r2SCAN shifted to the HSE06 gap gives CuMg30AlO32 (P4/mmm) a long-wavelength limit of the optical refractive index n∞ of 1.68, a high-frequency relative permittivity of 2.82, a RI at 589 nm of 1.69, a zero-frequency electronic birefringence Δn(0) of 0.001, a 589 nm birefringence of 0.002 and an Abbe number of 70.
r²SCAN gives Cs2CrO4 (Pnma) a cell volume per atom of 21.3 A^3/atom. Experiment gives it a volume of 20.71 Å³/atom (diffraction).
r2SCAN+rVV10 gives ordered GdI0.5Cl2.5 (Pm) a cell volume per atom of 26.8 A^3/atom.
r²SCAN predicts that RhPdPtSb (P4/nmm) has a 4d orbital population per Rh atom (occupied states) of 8.5, a rhodium 4d band centre (filled states only, Fermi level at zero) of -2.55 eV, a 4d orbital population per Pd atom (occupied states) of 9.4, a palladium 4d band centre (filled states only, Fermi level at zero) of -2.83 eV, a 5d orbital population per Pt atom (occupied states) of 9.1 and a platinum 5d band centre (filled states only, Fermi level at zero) of -3.40 eV.
r2SCAN+rVV10 shifted to the HSE06 gap predicts that C9H3N3 (C2/c) has a refractive index (589 nm, 30° from c) of 1.48, a nb(589 nm) of 2.10 and an index of refraction at 589 nm along a principal axis tilted 58° from a of 2.12.
r²SCAN predicts that Y5Ag2Ga2 (Cmce) has a reflectance (λ = 450 nm) of 44 %, a reflectance (λ = 550 nm) of 51 %, a reflectance (λ = 633 nm) of 54 % and a reflectance (λ = 650 nm) of 55 %.
r²SCAN gives LaFe2PN (Cmcm) (remark: metallic, and in good metals electrons carry most of the heat) a Pugh ratio (K/G) of 1.67, a longitudinal sound velocity of 5.92 km/s, a shear-wave speed cs of 3.42 km/s, an average sound velocity of 3.79 km/s, a Debye temperature TD of 463 K and a minimum lattice thermal conductivity κ_min of 1.2 W/mK.
r²SCAN predicts that Mg2Ir2Zn (Immm) has a net spin moment of 0.00 μ_B/atom.
r2SCAN+rVV10 predicts that CsHg2InCl4 (P1) has an electron effective mass along a direction 6° from [100] of 0.82 m_e, an electron effective mass me* at 19° to [011] of 1.3 m_e and an electron effective mass me* at 11° to [01−1] of 2.4 m_e.
r2SCAN+U shifted to the HSE06 gap predicts that CaW(PO4)2 (C2/m) has a computed blueshift of the absorption onset from the bandgap of 1.65 eV, an absorption threshold for vertical transitions at α = 10 μm⁻¹ of 4.15 eV, an α_direct at λ = 589 nm of 0.062 per μm and a limiting efficiency of a 0.5-micrometre-thick solar cell based on the direct absorption spectrum of 1.5 %.
r2SCAN+rVV10 gives C15H16N2O4S (P-1) a 2p orbital population per C atom (occupied states) of 2.7, a centre of gravity of the occupied C 2p states with respect to the top of the valence band of -5.17 eV, a 1s orbital population per H atom (occupied states) of 0.7, a centre of gravity of the occupied H 1s states with respect to the top of the valence band of -5.38 eV, a 2p orbital population per O atom (occupied states) of 4.4 and a centre of gravity of the occupied O 2p states with respect to the top of the valence band of -4.02 eV.
r2SCAN+U gives K3FeO3 (C2/m) a shear modulus of 18.6 GPa, an elastic modulus of 48.8 GPa, a Poisson ratio of 0.31, a D_calc of 2.94 g/cm^3, a bulk modulus (K) of 42.1 GPa and an elastic anisotropy index Aᵁ of 1.2.
r²SCAN predicts that ZrNbSb (Pnma) has an electronic DOS at the Fermi energy of 0.45 per eV per atom.
r²SCAN predicts that MoFe4Cu (F-43m) has a Mo magnetic moment of -1.30 μB and a Fe magnetic moment of 2.27 μB.
r²SCAN gives Sc2FeC2 (Pnma) a Bader partial charge averaged over Sc sites of 1.63 e, a Bader partial charge averaged over Fe sites of 0.15 e and a Bader partial charge averaged over C sites of -1.71 e.
r²SCAN gives ordered TiPtGa0.5Al0.5 (P-6m2) a mean Bader basin volume V_Bader of Ti of 10.4 Å3, a mean Bader basin volume V_Bader of Pt of 25.6 Å3, a mean Bader basin volume V_Bader of Ga of 12.9 Å3 and a mean Bader basin volume V_Bader of Al of 6.9 Å3.